Simulation summary

crystal  symmetry  case  functional  result  expt.
CuAlTe2  I-42d  Cd substituting for Cu, 1 in 8  DFT-HSE06  calculated widest gap near the Fermi level 1.941 eV; calculated gap between filled and empty levels 0.000 eV  undoped CuAlTe2 (I-42d): band gap 2.06 eV (approximate)
BaZrN2  I-42d  C dopant on a N site, x_C = 25%  DFT-HSE06  calculated widest gap near the Fermi level 1.073 eV; calculated gap between filled and empty levels 0.485 eV; net spin moment of the cell 1 μB; largest spin moment on one atom 0.339 μB  undoped BaZrN2 (P4/nmm): band gap 1.97 eV (polycrystal, optical absorption edge)
Sn2Ge2SeTe3  R3m  Bi dopant on a Ge site (next to 3 Se and 3 Te), sublattice concentration 1/8  mBEEF  calculated widest gap near the Fermi level 0.243 eV; calculated gap between filled and empty levels 0.000 eV  -
β-BeO  -  As dopant on a Be site, sublattice concentration 1/16  DFT-HSE06  calculated widest gap near the Fermi level 2.232 eV; calculated gap between filled and empty levels 2.232 eV; net spin moment of the cell 1 μB; largest spin moment on one atom 0.425 μB  undoped BeO (P63mc): band gap 10.4 eV